Simulation summary

Stillinger-Weber (force field) predicts that ordered HgS0.5Se0.5 (space group P-4m2) has a mean atomic volume of 27 Å³ per atom.

GGA-PBEsol predicts that Li2TaNbO6 (space group P4/m) (at 8 GPa) has a mean atomic volume of 11 Å³ per atom.

GGA-PBEsol predicts that ordered Mg0.5Zn0.5Te (space group P3m1) (-1.6% (0001) biaxial strain) has a mean atomic volume of 30 Å³ per atom.

GGA-PBE gives ordered SrHf0.5Zr0.5O3 (space group P4/mcc) a mean atomic volume of 14 Å³ per atom.

WC predicts that MgGeN2 (magnesium germanium nitride) (space group R3m) (-0.8% (0001) biaxial strain) has a mean atomic volume of 12 Å³ per atom.

GGA-PBEsol gives α-silver orthovanadate (-1.5% (001) biaxial strain) a mean atomic volume of 14 Å³ per atom. In the lab, unstrained Ag3VO4 (C2/c) shows a volume of 14.58 Å³/atom (100 K, diffraction).

CHGNet 0.3.0 (machine-learned potential) gives ordered Si0.5Ge0.5 (space group Cm) (+1.6% (001) biaxial strain) a mean atomic volume of 22 Å³ per atom.

GGA-PBEsol predicts that ordered Hf0.25Ti0.75O2 (space group Cmmm) (+1.5% (100) biaxial strain) has a mean atomic volume of 11 Å³ per atom.